First-principles data

MoLaMnTlO6 (space group F-43m, cubic) (in the TlMgLaMoO6 lattice) was studied in LDA, where its total magnetic moment per atom equals 0.38 μB/atom.
zircon-type ZrSiO4 was studied in PET-OMat-S (machine-learned potential), where its average volume per atom equals 11.2 Å^3/atom. Experiment gives it a volume of 10.94 Å³/atom (diffraction).
ordered Sn0.5Ge0.5S (space group Cm, monoclinic) was studied in PET-OMat-S (machine-learned potential), where its polycrystalline shear modulus in the Voigt-Reuss-Hill approximation equals 19.66 GPa, its Hill-averaged Young's modulus equals 49.55 GPa, its Hill-averaged Poisson ratio equals 0.260, its longitudinal wave speed c_L in a polycrystal equals 3.657 km s⁻¹, its polycrystalline shear wave velocity equals 2.082 km s⁻¹ and its θ_D from elastic constants equals 240.9 K.
Within PBEsol, MgCd2ZnTe4 (space group Pm) (at 6 GPa) is found to have a CBM effective mass of 0.12 m_0.